- Ag6ReCl12 (R-3, rhombohedral): r2SCAN+rVV10 atomic volume 22.9 Å^3/atom
- ordered Ba0.5Sr0.5NpO3 (Cmmm, orthorhombic): r2SCAN+U atomic volume 16.7 Å^3/atom
- Ca2NbPt3Ge4 (P-4m2): r2SCAN atomic volume 19.1 Å^3/atom
- HfGa (Pbcm, orthorhombic): r2SCAN atomic volume 18.3 Å^3/atom; vs measured: volume 18.35 Å³/atom (diffraction)
- Fe3NiB2 (Fmm2, orthorhombic): r2SCAN atomic volume 9.0 Å^3/atom
- Bi2MgO5 (Pbca): r2SCAN atomic volume 14.0 Å^3/atom
- Ba5Ga2Al3Pb (P-6m2, hexagonal): r2SCAN atomic volume 31.8 Å^3/atom
- Y4Fe2In5 (P2/m): r2SCAN atomic volume 24.1 Å^3/atom